{"compound": "FeRuN4", "space_group": "P21212", "system": "2 + 2 superlattice", "method": "HSE06", "volume [Å³/atom]": 8.2}
{"compound": "CuIn2AsS2", "space_group": "I-4m2", "method": "r²SCAN", "volume [Å³/atom]": 23.5}
{"compound": "orthorhombic Cu2GeSe3", "measured": "Cu2GeSe3 (Cc): volume 21.48 Å³/atom (293 K, diffraction)", "method": "PET-OMAD-S (machine-learned potential)", "volume [Å³/atom]": 21.1}
{"compound": "AlGaB2N3Sb", "space_group": "R3m", "system": "1 + 1 superlattice", "method": "rev-vdW-DF2", "volume [Å³/atom]": 11.5}
{"compound": "Rb2K2AgAuP2", "space_group": "C2", "system": "1 + 1 superlattice", "method": "r²SCAN", "volume [Å³/atom]": 29.6}
{"compound": "Y2CS", "space_group": "R3m", "method": "r²SCAN", "volume [Å³/atom]": 19.2}
{"compound": "Ru3Ir", "space_group": "P63/mmc", "method": "PBEsol", "volume [Å³/atom]": 13.5}
{"compound": "Mn2CoIn", "space_group": "F-43m", "method": "PET-OMat-S (machine-learned potential)", "remark": "not the ground state", "volume [Å³/atom]": 14.5}
{"compound": "CoNiSi2", "space_group": "Pmn21", "system": "2 + 2 superlattice", "method": "SOGGA", "volume [Å³/atom]": 11.5}
{"compound": "Ba2Ca2Mg3Cd", "space_group": "Fmmm", "system": "1 + 1 superlattice", "method": "r2SCAN+SOC", "volume [Å³/atom]": 35.3}
{"compound": "VMoMnGe", "space_group": "F-43m", "method": "PET-OMat-S (machine-learned potential)", "remark": "not the ground state", "volume [Å³/atom]": 13.7}
{"compound": "La2Y2Mg2AlGa", "space_group": "Pma2", "system": "2 + 2 superlattice", "method": "PBEsol", "volume [Å³/atom]": 26.1}
{"compound": "CeIrSi", "space_group": "I41md", "measured": "CeIrSi (P213): volume 20.75 Å³/atom (diffraction)", "method": "TM", "volume [Å³/atom]": 19.8}
{"compound": "Sr2AgHgBi2", "space_group": "P3m1", "system": "2 + 2 superlattice", "method": "r²SCAN", "volume [Å³/atom]": 31.7}
{"compound": "Zr2TiSnS2Se6", "space_group": "Cm", "system": "1 + 1 superlattice", "method": "HSE06+D3(BJ)", "volume [Å³/atom]": 22.8}
{"compound": "Al2SbAs", "space_group": "Cmmm", "system": "3 + 3 superlattice", "method": "r²SCAN", "volume [Å³/atom]": 27.3}
{"compound": "SrTiO3", "space_group": "Amm2", "measured": "SrTiO3 (Pm-3m): volume 11.91 Å³/atom (diffraction)", "method": "rigid-ion Morse (force field)", "remark": "doubtful", "volume [Å³/atom]": 12.1}
{"compound": "GaBiAl2O6", "space_group": "R3", "system": "2 + 2 superlattice", "method": "MACE-MPA-0 (machine-learned potential)", "volume [Å³/atom]": 10.5}
{"compound": "chalcopyrite CuGaSe2", "space_group": "I-42d", "measured": "volume 21.76 Å³/atom (293 K, diffraction)", "method": "r²SCAN", "volume [Å³/atom]": 21.8}
{"compound": "Y2CrFeIn", "space_group": "Pmma", "system": "2 + 2 superlattice", "method": "PET-OMat-S (machine-learned potential)", "volume [Å³/atom]": 21.6}
{"compound": "CuInSeS", "space_group": "Pmm2", "system": "1 + 1 superlattice", "method": "BEEF-vdW", "volume [Å³/atom]": 24.2}
{"compound": "YBiO3", "space_group": "P3m1", "system": "1 + 1 superlattice", "method": "MS1", "volume [Å³/atom]": 14.7}
{"compound": "PtSnO", "space_group": "Pca21", "method": "r²SCAN", "volume [Å³/atom]": 16.2}
{"compound": "Ga2AlInPAs3", "space_group": "Pmm2", "system": "2 + 2 superlattice", "method": "PBEsol", "volume [Å³/atom]": 23.4}